DFT (LDA) predicts that cubic K2SnBr6 in Fm-3m has a formation energy per atom of -1.6 eV per atom. Experiment gives K2SnBr6 (P21/c) a formation enthalpy of -1214 kJ/mol (at 298 K, by solution calorimetry).